Within HSE06, Mg3CdCu6Ga2 (P3m1) (remark: doubtful: it includes the strain energy of another functional's geometry) is found to have an E_mix (ref. Mg2Cu3Ga and Cd2Cu3Ga, both P63/mmc) of -7.709 meV/atom.
2H-SnS2 was studied in rev-vdW-DF2, where its average volume per atom equals 23.0 Å^3/atom.
Experiment gives BaMn2Bi2 (I4/mmm) an ordered moment of 3.83 μB (for Mn, at 4 K, by neutron diffraction, on a single crystal). Within PBEsol, BaMn2Bi2 (I4/mmm) (remark: not the ground state) is found to have an electronic DOS in a window of about ±0.4 eV centered on the Fermi energy of 0.837 states/eV per atom, a spin polarization around the Fermi energy of -40.96 % and a maximum local spin moment of 3.795 Bohr magnetons.
Ba2CdBi2 (Cmc21) was studied in HSEsol, where its computed electronic band gap equals 0.42 eV.
Pd replacing Pt in Ti3Pt (Pm-3n, No. 223) (on 1 of 8 sublattice sites) was studied in HSEsol, where its electronic DOS in a window of about ±0.4 eV centered on the Fermi energy equals 0.835 states/eV per atom.
RbAg3Te2 (P-1, No. 2) was studied in HISS, where its computed largest gap near EF equals 1.319 eV and its computed HOMO-LUMO gap equals 1.319 eV.
Within HSE03, the Ti4IrCu (110) surface (P4/mmm, No. 123) (film thickness 4.2 Å) (remark: doubtful: it includes the strain energy of another functional's geometry) is found to have a surface formation energy of 2.18 J/m².
A neutral Y vacancy (site 1 of 2) in YAgAl (P-6m2, No. 187) (36-site supercell) was studied in AM05 (remark: doubtful: a label or description may not fit the structure that was computed), where its electronic DOS in a window of about ±0.4 eV centered on the Fermi energy equals 0.641 states/eV per atom.